First-principles data

At the revPBE+D3(BJ) level, CsKAgSbCl6 [F-43m, No. 216] shows a B0 of 28 GPa.

According to DFT (LDA), a (11-20)-oriented ZrMoN2 surface [P-6m2, No. 187] (5.9 Å thick layer) (remark: doubtful: it includes the strain energy of another functional's geometry) has a surface energy σ of 2.69 J m-2.

At the SevenNet-l3i5 (machine-learned potential) level, the neutral point defect v_Fe in FePd [R-3m, No. 166] (supercell of 32 atoms, under iron-rich conditions) shows a formation energy of 0.89 eV.

According to DFT-PBEsol, a (110)-oriented CsCl-type NiAl surface (10.2 Å thick layer) has a density of electronic states g(E) within roughly 0.2 eV on either side of the Fermi level of 0.509 states/eV per atom.

According to DFT-PBE, CaCrO4 [I41/amd, No. 141] has a length of lattice vector a of 7.334 Å and a cell parameter along the c axis of 6.304 Å. Measurements on CaCrO4 (I41/amd) find a = 7.265 Å (tetragonal).

According to optB86b-vdW, Si5C3Ge2 [Cm, No. 8] (remark: doubtful: it includes the strain energy of another functional's geometry) has an enthalpy of formation of 0.19 eV per atom.

According to WC, an isolated sheet of In6Te3SeS2 (remark: doubtful) has an IP of 5.44 eV.

At the PBE+U level, the point defect Zn_Al in ReO3-type AlF3 (dopant: Zn, 25%) shows a total spin moment per cell of 1 Bohr magnetons and a largest single-site spin moment (m_max) of 0.088 Bohr magnetons.

According to PBE+D3, the point defect Hg_Li in LiGaS2 [R3m, No. 160] (on 1 of 7 sublattice sites) (remark: doubtful: it includes the strain energy of another functional's geometry) has an energy of substitution of 2.67 eV.

At the SevenNet-0 (machine-learned potential) level, CrFeTe2 [P-3m1] shows a stiffness matrix element C44 of 19.45 GPa, a Hill-averaged Poisson ratio of 0.308, a speed of sound (longitudinal, polycrystalline) of 2.593 km/s, an isotropic aggregate VS of 1.366 km/s and an elastic Debye temperature θD of 166.8 K.

At the WC level, Cs2KGaCl6 [F-43m, No. 216] shows a me* of 0.51 m₀.

According to PBE+D3, a (11-20)-oriented wurtzite CdS surface (8.3 Å thick layer) has a conduction band minimum below the vacuum level of 4.08 eV. Experimentally, CdS (P63mc) has an electron affinity of 4.8 eV (single crystal, photoemission).

According to PET-OMat-S (machine-learned potential), Y2Hf2Zr3Ti [Fmm2] has a Hill-averaged shear modulus GH of 42.46 GPa, a Young's modulus (Voigt–Reuss–Hill average) of 106.7 GPa, a highest phonon frequency at q = 0 for the cell used in the calculation of 192.6 cm⁻¹ and a mixing energy relative to YHfZr2 and YHfTi2 in the Pmm2 structure of 11.29 meV per atom.

At the DFT-PBE level, a slab cut parallel to the (111) plane of Ni (approx. thickness 12 Å, Fe instead of the outermost Ni) shows an E_vac − EF of 5.04 eV.

According to DFT-r2SCAN, the point defect Cd_Al (site 2 of 4) in TiTaAl4 [Amm2, No. 38] (on 1 of 24 sublattice sites) has a density of electronic states g(E) within roughly 0.4 eV on either side of the Fermi level of 0.390 states/eV per atom.

According to DFT-r2SCAN, a (110) film of NaBi (about 12 Å thick ({100} on the underlying cubic axes), with Cd for the outermost Na) has an E_vac − EF of 4.38 eV.

According to DFT-PBE, the (001) surface of YTaO4 [P21] (16.1 Å film) has an average distance from each atom to its closest neighbor of 2.033 Å, a film thickness measured between the outermost atomic centers of 15.08 Å and a minimum nearest-neighbour distance of 1.950 Å.

At the DFT-r2SCAN level, the point defect Ti_Hf (6-fold site) in Hf3Si2 [P4/mbm, No. 127] (on 1 of 18 sublattice sites) shows a length of lattice vector a of 6.986 Å, a cell parameter along the c axis of 3.636 Å, a mean dopant–neighbour distance over the 6 closest atoms of 2.713 Å and a lattice volume change on a per-atom basis of -0.800 %.

At the rSCAN level, the point defect Cu_Zn (site 3 of 4) in MgZn2O3 [P3m1, No. 156] (dopant: Cu, 25%) (remark: doubtful) shows a total spin moment per cell of 0.989 Bohr magnetons and a largest single-site spin moment (m_max) of 0.622 Bohr magnetons.

According to DFT (LDA), Sc6B2TlSn [Fm-3m, No. 225] (remark: doubtful: it includes the strain energy of another functional's geometry) has a mixing energy relative to Sc3BSn and Sc3BTl in the Pm-3m structure of -6.709 meV per atom.

At the DFT-PBE level, a (11-20)-oriented Pt3NiAl6 surface [P3m1, No. 156] (6.2 Å thick layer) (remark: doubtful) shows a density of electronic states g(E) within roughly 0.2 eV on either side of the Fermi level of 0.443 states/eV per atom.

According to DFT-HSE06, a slab cut parallel to the (010) plane of ordered Sr0.5Ca0.5H2 (thickness ≈ 14 Å, indices referred to the ordered cell, F substituted for the outermost H) has a conduction band minimum below the vacuum level of 0.97 eV.

At the DFT-PBE level, a neutral Si-on-Ti antisite (site 2 of 3) in TaTi3Si4 [Pmmm] (32-atom cell, from the pure elements) shows a formation energy of 1.36 eV.

According to DFT-PBE, Cd substituting for In (next to 1 As and 3 Sb) in In3PAsSb [P3m1] (1 in 12) (remark: doubtful: the moment doesn't fit the electron count, so bands are partly filled on this k-mesh) has a total spin moment per cell of 0.649 Bohr magnetons and a largest single-site spin moment (m_max) of 0.175 Bohr magnetons.